At the r2SCAN meta-GGA level, Sc4SiS2 [Cmcm, no. 63] shows a ΔHf of -1.49 eV/atom. According to r2SCAN meta-GGA, ordered Rb0.25Na0.75Ag2 [R3m, no. 160] has a ΔHf of -0.01 eV/atom. According to HSEsol, Be8Si8Sb15Se [C2, no. 5] has a ΔHf of 0.03 eV/atom. Measurements on Sn2Dy2O7 (Fd-3m) find a formation enthalpy of -3072 kJ/mol (drop solution calorimetry with the oxides' enthalpies). According to r2SCAN meta-GGA, Sn2Dy2O7 [Fd-3m, no. 227] has a ΔHf of -2.87 eV/atom. According to r2SCANh, Ca7GeMo8O32 [P1, no. 1] has a ΔHf of -2.60 eV/atom. At the r2SCAN meta-GGA level, Y2ScIn [P21/m] shows a ΔHf of -0.33 eV/atom. According to r2SCAN+rVV10, Ga3O3N [Imm2, no. 44] has a ΔHf of -1.64 eV/atom. According to r2SCAN+rVV10, MoGa2O6 [Pbcn, no. 60] has a ΔHf of -2.09 eV/atom.